{"compound": "orthorhombic indium monosulfide", "method": "PBEsol", "cell volume per atom [Å³ per atom]": 23, "lab value": "volume 23.29 Å³/atom (diffraction)"}
{"compound": "rutile-type rhodium dioxide", "method": "optB88-vdW", "cell volume per atom [Å³ per atom]": 11}
{"compound": "CdHgZnTe3", "space_group": "Imm2", "method": "Stillinger-Weber (force field)", "cell volume per atom [Å³ per atom]": 32}
{"compound": "CoNiSi4", "space_group": "R-3m", "method": "r²SCAN", "cell volume per atom [Å³ per atom]": 13}
{"compound": "CaSc2CO2", "space_group": "I4/mmm", "method": "PBE", "cell volume per atom [Å³ per atom]": 15}
{"compound": "B1 barium monoxide", "method": "PBE+D3(BJ)", "cell volume per atom [Å³ per atom]": 22}
{"compound": "ordered Hf₀.₅Zr₀.₅Br₄", "space_group": "P2, monoclinic", "method": "PBE+D3(BJ)", "cell volume per atom [Å³ per atom]": 32}
{"compound": "Sn₂CaMg₂S₅", "space_group": "I4/mmm, tetragonal", "method": "PET-MAD-S 1.6 (machine-learned potential)", "cell volume per atom [Å³ per atom]": 22}
{"compound": "AlInScN₃", "space_group": "P3m1, trigonal", "method": "SevenNet-0+D3(BJ) (machine-learned potential)", "cell volume per atom [Å³ per atom]": 11}
{"compound": "tetragonal lanthanum oxychloride", "method": "PBE", "cell volume per atom [Å³ per atom]": 20, "lab value": "volume 19.46 Å³/atom (diffraction)"}
{"compound": "rock-salt barium sulphide", "method": "PET-OMat-S (machine-learned potential)", "cell volume per atom [Å³ per atom]": 34, "lab value": "volume 32.58 Å³/atom (diffraction)"}
{"compound": "GaInY₂O₆", "space_group": "R3, rhombohedral", "method": "LDA", "cell volume per atom [Å³ per atom]": 12}
{"compound": "Na₄K₄AsPCl₂", "space_group": "Pm, monoclinic", "method": "PBEsol", "cell volume per atom [Å³ per atom]": 29}
{"compound": "thortveitite-type yttrium pyrosilicate", "method": "PBEsol", "cell volume per atom [Å³ per atom]": 13, "lab value": "volume 12.92 Å³/atom (280 K, diffraction)"}
{"compound": "Zn₂SO", "space_group": "P4̄m2, tetragonal", "method": "MACE-MPA-0 (machine-learned potential)", "cell volume per atom [Å³ per atom]": 16}
{"compound": "MgSc7", "space_group": "P-6m2", "method": "PET-MAD-S 1.6 (machine-learned potential)", "cell volume per atom [Å³ per atom]": 25}
{"compound": "tetragonal silver indium diselenide", "method": "PBEsol", "cell volume per atom [Å³ per atom]": 28, "lab value": "volume 27.27 Å³/atom (diffraction)"}
{"compound": "cobalt(III) fluoride", "space_group": "R3̄c, rhombohedral", "method": "PBE", "remark": "not the ground state", "cell volume per atom [Å³ per atom]": 12, "lab value": "volume 12.09 Å³/atom (diffraction)"}
{"compound": "Ga₃Pt₂", "space_group": "P3̄m1, trigonal", "method": "r²SCAN", "cell volume per atom [Å³ per atom]": 16, "lab value": "volume 15.95 Å³/atom (diffraction)"}
{"compound": "ScLa₇", "space_group": "P6̄m2, hexagonal", "method": "r²SCAN", "cell volume per atom [Å³ per atom]": 36}
{"compound": "TiHf₂N₂", "space_group": "P2/m, monoclinic", "method": "PBE", "cell volume per atom [Å³ per atom]": 13}
{"compound": "Zn₂K₂O₃", "space_group": "P2₁/c, monoclinic", "method": "MACE-MPA-0 (machine-learned potential)", "cell volume per atom [Å³ per atom]": 16}
{"compound": "ordered Si₀.₂₅Ge₀.₇₅O₂", "space_group": "P4̄m2, tetragonal", "method": "rigid-ion Morse (force field)", "cell volume per atom [Å³ per atom]": 20}
{"compound": "fcc elemental silver", "method": "r2SCAN+rVV10", "cell volume per atom [Å³ per atom]": 17, "lab value": "volume 17.06 Å³/atom (diffraction)"}
{"compound": "PtHfS₄", "space_group": "P2/m, monoclinic", "method": "PBE+D3(BJ)", "cell volume per atom [Å³ per atom]": 20}
{"compound": "In₃Al₃AsP₂Bi₃", "space_group": "Cm, monoclinic", "method": "r2SCAN+rVV10", "cell volume per atom [Å³ per atom]": 29}
{"compound": "metacinnabar (mercuric sulfide)", "method": "SCAN", "cell volume per atom [Å³ per atom]": 26, "lab value": "volume 25.05 Å³/atom (diffraction)"}
{"compound": "RuAl2", "space_group": "I4/mmm", "method": "PBEsol", "cell volume per atom [Å³ per atom]": 14}
{"compound": "ordered Cs₀.₂₅K₀.₇₅", "space_group": "P4/mmm, tetragonal", "method": "PBE+D3(BJ)", "cell volume per atom [Å³ per atom]": 79}
{"compound": "ordered W₀.₅Mo₀.₅N", "space_group": "R3, rhombohedral", "method": "PBEsol", "cell volume per atom [Å³ per atom]": 10}
{"compound": "Ag₃Au", "space_group": "C2/m, monoclinic", "method": "MACE-MPA-0 (machine-learned potential)", "cell volume per atom [Å³ per atom]": 18}
{"compound": "rock-salt sodium fluoride", "space_group": "Fm3̄m, cubic", "method": "PET-MAD-S 1.6 (machine-learned potential)", "cell volume per atom [Å³ per atom]": 12, "lab value": "volume 12.44 Å³/atom (303 K, diffraction)"}